{"formula": "Ag6SeO6", "sg": "R-3", "xc": "PBEsol", "V/N [A^3/atom]": 13.4}
{"formula": "In2NP", "sg": "P3m1", "case": "P3m1 chemical order, 38% hetero-pairs", "xc": "PET-OMat-S (machine-learned potential)", "V/N [A^3/atom]": 21.0}
{"formula": "C12H16CdN2O8", "sg": "C2/m", "xc": "rVV10", "V/N [A^3/atom]": 9.6, "measured": "volume 9.86 Å³/atom (293 K, diffraction)"}
{"formula": "zinc-blende cadmium selenide", "xc": "mBEEF", "V/N [A^3/atom]": 29.3, "measured": "CdSe (P63mc): volume 28.05 Å³/atom (diffraction)"}
{"formula": "BiCd2Cs4Mg2Sb3", "sg": "Fmm2", "case": "pressurized to 1.5 GPa", "xc": "PBEsol", "V/N [A^3/atom]": 33.5}
{"formula": "Te7O6F30", "sg": "R-3", "xc": "rVV10", "V/N [A^3/atom]": 13.9}
{"formula": "melanothallite (Cl2Cu2O)", "xc": "r²SCAN", "V/N [A^3/atom]": 17.8, "measured": "volume 17.32 Å³/atom (293 K, diffraction)"}
{"formula": "Co2O4PdSi", "sg": "Fmm2", "case": "biaxial ε_∥ = -1.5%, (001) plane", "xc": "mBEEF", "V/N [A^3/atom]": 11.8}
{"formula": "Ca2GeHfO6", "sg": "I4/m", "xc": "MACE-MPA-0 (machine-learned potential)", "V/N [A^3/atom]": 11.9}
{"formula": "Ag4SnSb", "sg": "P4mm", "xc": "PBEsol", "V/N [A^3/atom]": 20.0}
{"formula": "CaVCrB6", "sg": "Imm2", "xc": "r²SCAN", "V/N [A^3/atom]": 9.4}
{"formula": "Br2Li5N", "sg": "Immm", "case": "biaxial ε_∥ = -1.5%, (001) plane", "xc": "MACE-MPA-0 (machine-learned potential)", "V/N [A^3/atom]": 17.0}
{"formula": "Al8PdPt3", "sg": "Pm-3m", "xc": "PBEsol", "V/N [A^3/atom]": 17.0}
{"formula": "ordered Ba0.5Ca1.5SnSb2", "sg": "C2", "xc": "PBEsol", "V/N [A^3/atom]": 30.1}
{"formula": "CoNiSi", "sg": "Pnma", "xc": "MACE-MPA-0 (machine-learned potential)", "V/N [A^3/atom]": 10.7}
{"formula": "FePd3Au", "sg": "Cmcm", "xc": "PBEsol", "V/N [A^3/atom]": 14.6}